Simulation summary

compound; space group; case; theory; remark; result; experimental value
tetragonal Ni12Ga4B; No. 123; -; PBEsol; -; energy of formation -0.35 eV/atom; -
orthorhombic CaRh3Si2(011); No. 74; -; r²SCAN; -; work function 2.82 eV; -
trigonal Ga3AlTe4; No. 156; -; HSE06; -; theoretical band gap 1.10 eV; -
rhombohedral Ba3Ca5Te8; No. 166; -; r2SCAN+rVV10; -; "shear modulus 23 GPa; Young's modulus 57 GPa"; -
monoclinic Zr5Ir3Au7(001); No. 8; -; r²SCAN; -; surface energy 1.34 J/m2; -
LiHf7Si7Te7; C2/c; -; r²SCAN; -; volume 23.5 Å³/atom; -
NiPt3Sn4; P-3m1; -; PBEsol; -; "density 12.10 g/cm³; energy above competing phases -1 meV/atom; states at Fermi level 0.40 per eV per atom"; -
triclinic Hf9Ta7N24(111); No. 2; -; r²SCAN; -; surface energy 1.23 J/m2; -
Ba5Sr7Sc2In2Ir4O24; P2; -; HSE06; -; "theoretical least direct gap 3.08 eV; theoretical band gap with spin-orbit coupling 2.89 eV"; -
cubic Mg2GeTe4; No. 227; -; r2SCAN+rVV10; -; "shear modulus 13 GPa; Young's modulus 37 GPa"; -
trigonal KCo20As6; No. 164; -; r²SCAN; -; net moment 1.29 μB/atom; -
cubic antiperovskite Sr3GeO; Pm-3m; -; r2SCAN+rVV10; -; volume 25.3 Å³/atom; Sr3GeO (Pnma): volume 25.73 Å³/atom (diffraction)
Sc24Mg8B32F3; P3m1; -; r²SCAN; the magnetic order is undecided; net moment 0.05 μB/atom; -
TiO(SO4)·H2O; P-1; -; GW (G0W0 from r2SCAN); -; theoretical band gap 5.57 eV; -
orthorhombic CsCuTe; No. 51; -; HSEsol; -; net moment 0.00 μB/atom; -
rhombohedral MgIn2N2; No. 166; -; r²SCAN; -; energy of formation -0.35 eV/atom; -
rhombohedral Be6BN4; No. 160; -; HSE06; -; theoretical band gap 0.95 eV; -
rhombohedral Sc3CrO6; No. 148; -; r²SCAN; -; "density 4.14 g/cm³; energy above competing phases -6 meV/atom; cohesive energy 6.77 eV/atom"; -
Ni6IrIn; Fm-3m; -; r²SCAN; -; "shear modulus 96 GPa; Young's modulus 249 GPa"; -
Cu3Au-type Mn3Sb(111); -; -; r²SCAN; -; adsorption energy of whole H2O in r2SCAN -0.37 eV; -
Bi3SbS6; P21/m; -; DD-RSH-CAM with spin-orbit coupling; -; theoretical excess of the least direct gap over the band gap by DD-RSH-CAM 0.23 eV; -
tetragonal YMgAu2Sn2; No. 115; slab: large; RPBE; +0.46 eV on another face; adsorption energy of H less that of CO by RPBE 0.92 eV; -
trigonal Al2TaS6(21-30); No. 162; -; r2SCAN+D4; -; work function 6.20 eV; -
rhombohedral La12YSn2VO24; No. 148; -; r²SCAN; -; theoretical least direct gap 1.21 eV; -
VGa3; I4/mmm; -; r2SCAN+rVV10; -; net moment 0.00 μB/atom; -
cubic TiTaOs2; No. 225; -; r²SCAN; -; "density 16.54 g/cm³; energy above competing phases 33 meV/atom; cohesive energy 7.79 eV/atom; states at Fermi level 0.72 per eV per atom"; -
LuRhO3; R3c; -; r²SCAN; -; energy of formation -2.34 eV/atom; LuRhO3 (Pnma): formation enthalpy -1180 kJ/mol, or -2.45 eV per atom (at 298 K, by a solid-electrolyte electrochemical cell)
Ti6GaC5Sb; P3m1; face: (0 1 5); PBEsol; -; share of the equilibrium shape on {015} 33 %; -
monoclinic K2MgSn(100); No. 11; -; r²SCAN; -; surface energy 0.28 J/m2; -
Zn8(NH2)3(OH)2F11; P1; (201) surface; r²SCAN; -; surface energy 0.33 J/m2; -
hexagonal CsTi28B32O8N8; No. 187; -; r2SCAN+rVV10; -; "density 4.40 g/cm³; energy above competing phases 28 meV/atom; cohesive energy 6.86 eV/atom; states at Fermi level 0.19 per eV per atom"; -
hexagonal KGd2H2S2; No. 194; -; r²SCAN; the magnetic order is undecided; net moment 2.11 μB/atom; -